{"formula": "AlGaInN3", "sg": "P3m1, #156", "case": "neutral nitrogen vacancy defect (next to 3 Ga and 1 In), 24-atom supercell", "xc": "HSE06", "remark": "doubtful", "net spin moment of the cell [μB]": 0.500, "largest spin moment on one atom [μB]": 0.064}
{"formula": "PtTe", "sg": "R-3m, #166", "xc": "r2SCAN+rVV10", "lattice constant a [Å]": 3.969, "lattice constant c [Å]": 20.25, "lab value": "a = 3.963, c = 19.983 Å (ZrCl type, monoclinic structure described in idealised rhombohedral symmetry, hexagonal axes)"}
{"formula": "SnPb2SeTe2(100) surface", "sg": "Imm2, #44", "case": "8.9 Å thick film", "xc": "HSE06", "ionization potential [eV]": 4.7}
{"formula": "magnesia (MgO)", "sg": "Fm-3m, #225", "case": "(001) facet, 6.3 Å thick film", "xc": "PBEsol", "theoretical band gap [eV]": 3.5, "lab value": "bulk MgO (Fm-3m): band gap 7.8 eV"}
{"formula": "Zn2CdS2Se(100) surface", "sg": "I-4m2, #119", "case": "9.9 Å thick film", "xc": "Stillinger-Weber (force field)", "surface energy [J/m2]": 1.0}
{"formula": "SnTa12GeSi2", "sg": "Fm-3, #202", "xc": "r2SCAN", "theoretical band gap [eV]": 0.0}
{"formula": "ordered Cd0.5Zn0.5S(11-20) surface", "sg": "R3m, #160", "case": "7.9 Å thick film", "xc": "RPBE+D3", "ionization potential [eV]": 6.0}
{"formula": "dicalcium nitride (Ca2N)", "sg": "R-3m, #166", "case": "(11-20) facet, 3.6 Å thick film", "xc": "PBE", "remark": "doubtful", "work function [eV]": 2.1, "lab value": "Ca2N (R-3m): work function 3.5 eV (photoemission)"}
{"formula": "Hf2SSeTe2", "sg": "Cm, #8", "xc": "PBE+D3(BJ)", "lattice constant a [Å]": 14.22, "lattice constant b [Å]": 3.742, "lattice constant c [Å]": 6.531}
{"formula": "NbVAs2Br2", "sg": "Cm, #8", "xc": "PBE+D3(BJ)", "mean spacing of the layers [Å]": 6.305}
{"formula": "carbon (C)", "case": "substitutional silicon atom in a sheet, +3.2% in-plane biaxial strain, 1 in 32 substituted", "xc": "HSE03", "electron affinity [eV]": 4.2}
{"formula": "In2GaAl2As5", "sg": "R3m", "case": "(11-20) surface, 4.1 Å film", "xc": "AM05", "ionization potential [eV]": 5.2}